{"compound": "RbPt2Se3", "space_group": "R-3m", "method": "r2SCAN+rVV10", "V/N [Å3/atom]": 26.2}
{"compound": "Na3CaW4O7N5", "space_group": "P1", "method": "r2SCAN", "V/N [Å3/atom]": 11.8}
{"compound": "RuO4", "space_group": "R3c", "method": "r2SCAN+rVV10", "V/N [Å3/atom]": 14.9}
{"compound": "NaCl-type ZrSe", "method": "r2SCAN", "V/N [Å3/atom]": 20.5}
{"compound": "NaReO3", "space_group": "Pm-3m, #221", "method": "r2SCAN", "V/N [Å3/atom]": 11.3}
{"compound": "γ-glycine (Gly)", "experiment": "volume = 7.78 Å³/atom (153 K, diffraction)", "method": "vdW-DF2", "V/N [Å3/atom]": 8.2}
{"compound": "Hf4Al3Pb", "space_group": "Pmm2", "method": "PBEsol", "V/N [Å3/atom]": 19.6}
{"compound": "TiNb11CuSn3", "space_group": "Pmm2, #25", "method": "r2SCAN", "V/N [Å3/atom]": 18.1}
{"compound": "HgTl2Sb", "space_group": "P4/nmm, #129", "method": "r2SCAN", "V/N [Å3/atom]": 29.2}
{"compound": "NiAuCrS3", "space_group": "P3m1, #156", "method": "r2SCAN", "V/N [Å3/atom]": 17.4}
{"compound": "lead cyanamide", "space_group": "Pnma, #62", "experiment": "PbCN2 (Pna21): volume = 15.75 Å³/atom (diffraction)", "method": "r2SCAN", "V/N [Å3/atom]": 16.1}
{"compound": "CsMoO2(AsO4)", "space_group": "Fddd, #70", "method": "PBE0", "V/N [Å3/atom]": 16.9}
{"compound": "TeSeO4", "space_group": "P21, #4", "experiment": "TeSeO4 (P1): volume = 15.14 Å³/atom (diffraction)", "method": "r2SCAN+rVV10", "V/N [Å3/atom]": 14.1}
{"compound": "Li3B4", "space_group": "R-3m, #166", "method": "r2SCAN+rVV10", "V/N [Å3/atom]": 9.2}
{"compound": "CaOsCuH6", "space_group": "R3m, #160", "method": "r2SCAN", "V/N [Å3/atom]": 9.5}
{"compound": "KRhO2", "space_group": "R-3m, #166", "method": "r2SCAN", "V/N [Å3/atom]": 12.6}
{"compound": "rubidium tetrafluoroaluminate", "space_group": "P4/mmm, #123", "experiment": "volume = 14.07 Å³/atom (diffraction)", "method": "r2SCAN+rVV10", "V/N [Å3/atom]": 13.8}
{"compound": "rubidium aluminate", "space_group": "Fd-3m, #227", "experiment": "volume = 15.47 Å³/atom (diffraction)", "method": "r2SCAN", "V/N [Å3/atom]": 16.1}
{"compound": "YCdPb", "space_group": "P-62m, #189", "method": "r2SCAN", "V/N [Å3/atom]": 26.6}
{"compound": "strontium hydride fluoride", "space_group": "P-62m, #189", "method": "r2SCAN", "V/N [Å3/atom]": 14.1}
{"compound": "InThTe", "space_group": "P4/nmm, #129", "method": "PBEsol", "V/N [Å3/atom]": 28.4}
{"compound": "CsPb2Nb3O10", "space_group": "P4/mmm, #123", "method": "HSE06", "V/N [Å3/atom]": 15.1}
{"compound": "Y2PtAs2", "space_group": "P63mc, #186", "method": "r2SCAN", "V/N [Å3/atom]": 22.2}
{"compound": "TaNbO2I4", "space_group": "Cm, #8", "method": "r2SCAN+rVV10", "V/N [Å3/atom]": 26.9}
{"compound": "Re3SnAs6", "space_group": "Cmce, #64", "method": "r2SCAN+rVV10", "V/N [Å3/atom]": 17.3}
{"compound": "ScTi2O3", "space_group": "P-62m, #189", "method": "r2SCAN", "V/N [Å3/atom]": 10.8}
{"compound": "W4CrSiB2", "space_group": "I4/mcm, #140", "method": "r2SCAN", "V/N [Å3/atom]": 12.1}
{"compound": "Cs2Sn2S5", "space_group": "C2/c, #15", "method": "r2SCAN+rVV10", "V/N [Å3/atom]": 33.6}
{"compound": "Fe3Ge", "space_group": "Fm-3m, #225", "experiment": "Fe3Ge (P63/mmc): volume = 12.21 Å³/atom (diffraction)", "method": "PBE", "V/N [Å3/atom]": 11.7}
{"compound": "niobium dioxyfluoride", "space_group": "P-6m2, #187", "method": "PBEsol", "V/N [Å3/atom]": 16.3}
{"compound": "B3AsSe3S3", "space_group": "Pa-3, #205", "method": "r2SCAN", "V/N [Å3/atom]": 27.4}
{"compound": "LaSeF", "space_group": "P63/mmc", "method": "r2SCAN", "V/N [Å3/atom]": 21.2}